Simulation summary

HoCo2Si2 (I4/mmm)
functional: r2SCAN+rVV10
G: 113 GPa
E: 276 GPa

scandium(III) sulfate (R-3c)
functional: HSE06
calculated Eg (direct): 6.60 eV

BiTaO4 (I41/amd)
functional: r2SCAN+rVV10
volume per atom: 15.6 Å³ per atom
experiment: BiTaO4 (Pnna): volume 13.72 Å³/atom (diffraction)

Cd2SnGeAs4 (I-4)
functional: r2SCAN+rVV10
volume per atom: 26.4 Å³ per atom